Br4 Cs2 I2 V1 in I4/mmm, no. 139 by r²SCAN → mass per unit volume 4.386 g/cm3, mean nearest-neighbour distance 2.859 angstrom, lattice parameter a 7.931 angstrom, cell length c 10.71 angstrom, average distance from the V site to its 6 nearest neighbors 2.577 angstrom
Cu2 Pd4 Pt2 Ru1 in Imm2, no. 44 by GGA-PBEsol → mass per unit volume 13.79 g/cm3, mean nearest-neighbour distance 2.643 angstrom, lattice parameter a 3.830 angstrom, lattice parameter b 8.113 angstrom, cell length c 8.090 angstrom, average distance from the Ru site to its 12 nearest neighbors 2.677 angstrom
Ag1 Cu4 Rh3 in P2/m, no. 10 by GGA-PBEsol → mass per unit volume 10.77 g/cm3, mean nearest-neighbour distance 2.562 angstrom, lattice parameter a 5.361 angstrom, lattice parameter b 2.675 angstrom, cell length c 7.211 angstrom, interaxial angle β in the conventional cell 90.63 degrees
LiH3NCl in P21 by HSE06+D3 → mass per unit volume 1.420 g/cm3, mean nearest-neighbour distance 1.406 angstrom, lattice parameter a 3.811 angstrom, lattice parameter b 5.508 angstrom, cell length c 6.789 angstrom, interaxial angle β in the conventional cell 102.9 degrees
Pb1 S2 in P4/nmm, no. 129 by GGA-PBEsol → mass per unit volume 6.965 g/cm3, mean nearest-neighbour distance 2.750 angstrom, lattice parameter a 3.732 angstrom, cell length c 9.291 angstrom, average distance from the Pb site to its 9 nearest neighbors 3.024 angstrom
IrCu3 in C2/m by r²SCAN → mass per unit volume 12.84 g/cm3, mean nearest-neighbour distance 2.569 angstrom, lattice parameter a 8.658 angstrom, lattice parameter b 2.619 angstrom, cell length c 4.460 angstrom, interaxial angle β in the conventional cell 101.7 degrees
Al2 In3 N4 Sb1 in R3m, no. 160 by r²SCAN → mass per unit volume 5.758 g/cm3, mean nearest-neighbour distance 2.115 angstrom, lattice parameter a 3.531 angstrom, cell length c 46.15 angstrom, average distance from the N site to its 4 nearest neighbors 2.137 angstrom
Bi1 O6 Pb2 Ta1 in Pmm2, no. 25 by r²SCAN → mass per unit volume 8.843 g/cm3, mean nearest-neighbour distance 2.087 angstrom, lattice parameter a 3.921 angstrom, lattice parameter b 7.962 angstrom, cell length c 5.415 angstrom, average distance from the Bi site to its 6 nearest neighbors 2.430 angstrom
Se in Pnnm by r²SCAN+D3(BJ) → mass per unit volume 4.269 g/cm3, mean nearest-neighbour distance 2.340 angstrom, lattice parameter a 4.712 angstrom, lattice parameter b 10.02 angstrom, cell length c 15.62 angstrom, average distance from the Se site to its 2 nearest neighbors 2.343 angstrom [observed: Se (grey, P3121): density 4.82 g/cm³ (293 K)]
ordered Ga0.5Al0.5Bi in P6_3mc, no. 186 by r²SCAN+D3(BJ) → mass per unit volume 7.157 g/cm3, mean nearest-neighbour distance 2.748 angstrom, lattice parameter a 4.355 angstrom, cell length c 14.54 angstrom, average Bi-site bond length (first coordination sphere) 2.750 angstrom
F9 Ni1 Ti2 in P-3m1, no. 164 by GGA-PBEsol → mass per unit volume 3.098 g/cm3, mean nearest-neighbour distance 1.886 angstrom, lattice parameter a 5.464 angstrom, cell length c 6.745 angstrom, average distance from the Ni site to its 6 nearest neighbors 2.007 angstrom
Hf1 N5 Ta2 Ti2 in R-3m, no. 166 by r²SCAN → mass per unit volume 11.31 g/cm3, mean nearest-neighbour distance 2.173 angstrom, lattice parameter a 3.078 angstrom, cell length c 37.89 angstrom, average distance from the Ta site to its 6 nearest neighbors 2.197 angstrom
2H-LiTaSe2 in P63/mmc by GGA-PBEsol → mass per unit volume 8.175 g/cm3, mean nearest-neighbour distance 2.608 angstrom, lattice parameter a 3.463 angstrom, cell length c 13.53 angstrom, average distance from the Se site to its 6 nearest neighbors 2.619 angstrom
C26H8Br2F14N2O4 in P-1, no. 2, external pressure of 2 GPa by HSE06+D3 → mass per unit volume 2.389 g/cm3, mean nearest-neighbour distance 1.285 angstrom, d_min(Br–first shell) 1.876 angstrom, longest Br–neighbour distance in the first coordination sphere 1.876 angstrom
Hf1 O8 Si3 in C2/m, no. 12 by r²SCAN → mass per unit volume 6.108 g/cm3, mean nearest-neighbour distance 1.805 angstrom, lattice parameter a 8.555 angstrom, lattice parameter b 5.719 angstrom, cell length c 4.346 angstrom, interaxial angle β in the conventional cell 92.37 degrees
Ag2 Cd1 Si1 Te4 in C2, no. 5 by r²SCAN → mass per unit volume 5.696 g/cm3, mean nearest-neighbour distance 2.642 angstrom
S1 Se5 Si1 Sn2 in P3m1, no. 156 by r²SCAN+rVV10 → mass per unit volume 5.287 g/cm3, mean nearest-neighbour distance 2.608 angstrom, lattice parameter a 3.681 angstrom, cell length c 18.53 angstrom, average distance from the Si site to its 6 nearest neighbors 2.490 angstrom
S4 Te4 Ti3 V1 in P3m1, no. 156 by r²SCAN+rVV10 → mass per unit volume 4.924 g/cm3, mean nearest-neighbour distance 2.550 angstrom, lattice parameter a 3.556 angstrom, cell length c 25.66 angstrom, average distance from the Ti site to its 6 nearest neighbors 2.545 angstrom
C14H14Cl2N2OHg in P-1, no. 2 by HSE06+D3 → mass per unit volume 2.183 g/cm3, mean nearest-neighbour distance 1.252 angstrom, lattice parameter a 7.776 angstrom, lattice parameter b 9.249 angstrom, cell length c 10.62 angstrom, average distance from the Hg site to its 4 nearest neighbors 2.398 angstrom [observed: a = 7.972, b = 9.355, c = 10.602 Å (single crystal, 293 K, single-crystal X-ray diffraction, on the paper's own axes)]
B3 In2 N7 Y2 in Imm2, no. 44 by r²SCAN → mass per unit volume 5.652 g/cm3, mean nearest-neighbour distance 1.902 angstrom, lattice parameter a 3.054 angstrom, lattice parameter b 3.075 angstrom, cell length c 33.66 angstrom, average distance from the Y site to its 4 nearest neighbors 2.176 angstrom
Hf2 Se4 Te2 Zr1 in P3m1, no. 156 by r²SCAN+rVV10 → mass per unit volume 6.919 g/cm3, mean nearest-neighbour distance 2.722 angstrom, lattice parameter a 3.827 angstrom, cell length c 19.29 angstrom, average distance from the Hf site to its 6 nearest neighbors 2.726 angstrom
Ge1 O3 Zr1 in R3m, no. 160 by HSE → mass per unit volume 4.917 g/cm3, mean nearest-neighbour distance 1.974 angstrom
Ag2 Al2 S5 Zn1 in Cm, no. 8 by r²SCAN → mass per unit volume 3.952 g/cm3, mean nearest-neighbour distance 2.306 angstrom, lattice parameter a 20.01 angstrom, lattice parameter b 3.760 angstrom, cell length c 5.777 angstrom, interaxial angle β in the conventional cell 106.7 degrees
GeAs4S7 in P-3m1 by r²SCAN+rVV10 → mass per unit volume 4.103 g/cm3, mean nearest-neighbour distance 2.540 angstrom, lattice parameter a 3.634 angstrom, cell length c 21.12 angstrom, average distance from the As site to its 6 nearest neighbors 2.591 angstrom
AgPb2As3 in Cc by r²SCAN → mass per unit volume 6.939 g/cm3, mean nearest-neighbour distance 2.612 angstrom, lattice parameter a 7.582 angstrom, lattice parameter b 13.18 angstrom, cell length c 7.601 angstrom, interaxial angle β in the conventional cell 109.7 degrees
Cl1 Co1 O3 Sr2 in P4/nmm, no. 129, collinear AFM, moments changing sign from one (100) plane to the next by r²SCAN (remark: doubtful: the run may have ended in a false, metastable or unconverged electronic or spin state) → mass per unit volume 4.873 g/cm3, mean nearest-neighbour distance 2.247 angstrom
ordered NiSe1.5S0.5 in C2/m, no. 12, ordered, space group C2/m, 29% unlike pairs by r²SCAN+D3(BJ) → mass per unit volume 6.229 g/cm3, mean nearest-neighbour distance 2.330 angstrom, lattice parameter a 11.50 angstrom, lattice parameter b 3.495 angstrom, cell length c 11.43 angstrom, interaxial angle β in the conventional cell 116.3 degrees
Ag3 Pd1 Zn1 in Cm, no. 8 by r²SCAN → mass per unit volume 10.23 g/cm3, mean nearest-neighbour distance 2.695 angstrom, lattice parameter a 8.724 angstrom, lattice parameter b 12.47 angstrom, cell length c 6.087 angstrom, interaxial angle β in the conventional cell 133.3 degrees
Y6Rh2Al5ZnGe4 in Amm2 by r²SCAN → mass per unit volume 5.774 g/cm3, mean nearest-neighbour distance 2.737 angstrom, lattice parameter a 8.463 angstrom, lattice parameter b 11.99 angstrom, cell length c 6.973 angstrom, average distance from the Zn site to its 12 nearest neighbors 2.991 angstrom
Mg1 Sn2 Te4 Zn1 in Pmm2, no. 25 by HSE → mass per unit volume 4.875 g/cm3, mean nearest-neighbour distance 2.792 angstrom, lattice parameter a 4.596 angstrom, lattice parameter b 8.612 angstrom, cell length c 7.209 angstrom, average distance from the Sn site to its 4 nearest neighbors 3.077 angstrom
Al6 Ru1 W5 in Immm, no. 71 by r²SCAN → mass per unit volume 10.84 g/cm3, mean nearest-neighbour distance 2.615 angstrom, lattice parameter a 4.063 angstrom, lattice parameter b 7.810 angstrom, cell length c 11.41 angstrom, average distance from the Al site to its 8 nearest neighbors 2.728 angstrom
PtGe3S4 in Pmmm by GGA-PBEsol → mass per unit volume 6.380 g/cm3, mean nearest-neighbour distance 2.553 angstrom, lattice parameter a 3.698 angstrom, lattice parameter b 5.222 angstrom, cell length c 7.293 angstrom, average distance from the Pt site to its 6 nearest neighbors 2.526 angstrom